DD-r2SCANH gives S (space group P3221, trigonal) an excess of the least direct gap over the band gap by DD-r2SCANH of 0.19 eV.
optB86b-vdW gives NOCl (space group P21/m, monoclinic) a density of 2.07 g/cm³ and an energy above competing phases of 94 meV/atom.
r2SCAN+rVV10 gives Ba2CeAg2S5 (space group C2/m) a bulk modulus of 52 GPa.
DFT-HSE06 predicts that Gd2Zr2O7 pyrochlore has a theoretical least direct gap of 4.71 eV and a theoretical band gap with spin-orbit coupling of 4.59 eV.
r2SCANh predicts that Ca7W4O19 (space group C2/m, monoclinic) (remark: without LO-TO splitting) has a highest zone-center phonon frequency of 948 cm-1.
DD-r2SCANH with spin-orbit coupling gives Na2Te4O9 (space group P-1, triclinic) a theoretical band gap of 5.21 eV.
DFT-r2SCAN predicts that Pd6Cd2H (space group Fm-3m) has a volume of 14.4 Å³/atom.
r2SCAN with the gap of HSE06, with independent particles predicts that wurtzite GaAs (gap: HSE06, wavelength: 1550, height: 310) has a highest principal refractive index at 1550 nm of 3.29.
r2SCAN+rVV10 predicts that Ca5Au2 (space group C2/c, monoclinic) has a formation energy of -0.54 eV/atom.
PBEsol, from the optical spectrum gives La2Te (space group Pnma) (wavelength: 633, thickness: 10) a plasma energy of the free electrons of 1.46 eV.
DFT-HSE06 predicts that HgSnS3 (space group C2221, orthorhombic) has a complexity factor of the holes in HSE06 of 1.4, a hole mass in HSE06, in the lightest direction of 1.03 mₑ, a hole mass in HSE06, in the heaviest direction of 1.45 mₑ, a least vertical distance from the holes' band to the next, near its edge, in HSE06 of 0.05 eV, an assured complexity factor of the holes in HSE06 of 1.2 and an assured density-of-states mass of the holes in HSE06 of 1.32 mₑ.
DFT-r2SCAN predicts that La3Zn3Ge2SbO14 (space group P3, trigonal) has an electronic permittivity by r2SCAN of 3.76.
In experiments on CeAs (Fm-3m), the ordered moment is 0.7 μB (NaCl type, for Ce, low temperature, neutron diffraction). DFT-r2SCAN gives B1 CeAs (remark: the magnetic order is undecided) a largest atomic moment of 0.95 μB, a magnetisation of 0.00 T, a size of the spin polarisation at Fermi level of 0.00 % and a lead of parallel spins over the best other order of 0.0 meV per magnetic atom.
In experiments on Mo2TeSe3 (alloy, P63/mmc), the optical gap is 1.42 eV (1 layer, photoluminescence peak). HSE06+D3 predicts that Mo2TeSe3 (space group P3m1, trigonal) has a theoretical band gap of 0.93 eV.
DFT-HSE06 predicts that InCrTeO6 (space group P321, trigonal) (temperature: 300) has a share of the heat-carrying phonons' scattering that is by four-phonon collisions at 300 K by the Boltzmann equation in HSE06 of 2.3 % and a free path beyond which half of the heat is carried at 300 K by the Boltzmann equation in HSE06 of 117.3 nm.
DFT-HSE06 gives KGaO2 (space group Ima2, orthorhombic) a theoretical band gap of 4.67 eV.
DFT-r2SCAN gives YPt2Si (space group Pnma, orthorhombic) a shear modulus of 55 GPa and a Young's modulus of 147 GPa.
DFT-HSE06 gives Mg2V4O9 (space group C2/c, monoclinic) a volume of 9.9 Å³/atom.
DFT-r2SCAN gives Mg2HgS3 (space group Cmc21) (temperature: 300) a lattice thermal conductivity in its best direction at 300 K by the Boltzmann equation in r2SCAN of 3.11 W/(m K), a mean lattice thermal conductivity with one isotope of each element at 300 K by the Boltzmann equation in r2SCAN of 2.36 W/(m K), a share of the heat-carrying phonons' scattering that is by four-phonon collisions at 300 K by the Boltzmann equation in r2SCAN of 26.0 %, a free path beyond which half of the heat is carried at 300 K by the Boltzmann equation in r2SCAN of 12.1 nm, a lattice thermal conductivity along a at 300 K by the Boltzmann equation in r2SCAN of 1.82 W/(m K) and a lattice thermal conductivity along b at 300 K by the Boltzmann equation in r2SCAN of 2.00 W/(m K).
an optimally tuned hybrid (PBE-based, with a spin-orbit correction) predicts that tetragonal BaO2 has a theoretical excess of the least direct gap over the band gap, by the optimally tuned hybrid of 0.00 eV.
r2SCAN's bands fitted to HSE06's (with spin-orbit coupling) gives Cu2ZnGeSe2S2 (space group C2) a band gap of the bands used, in HSE06 with spin-orbit coupling of 1.19 eV.
r2SCAN+rVV10 predicts that Ta4N5 (space group I4/m) has a density of 13.20 g/cm³, an energy above competing phases of 41 meV/atom, a cohesive energy of 7.71 eV/atom and a states at Fermi level of 0.16 per eV per atom.
Meep, on r2SCAN predicts that LaRhGa2 (space group Cmcm, orthorhombic) has a contrast of the mask's dense lines of 94.2 % and a mask's difference in best focus between two pitches of 10.1 nm.
DFT-PBEsol predicts that Ga4Te (space group I4/m, tetragonal) has a formation energy of 0.04 eV/atom.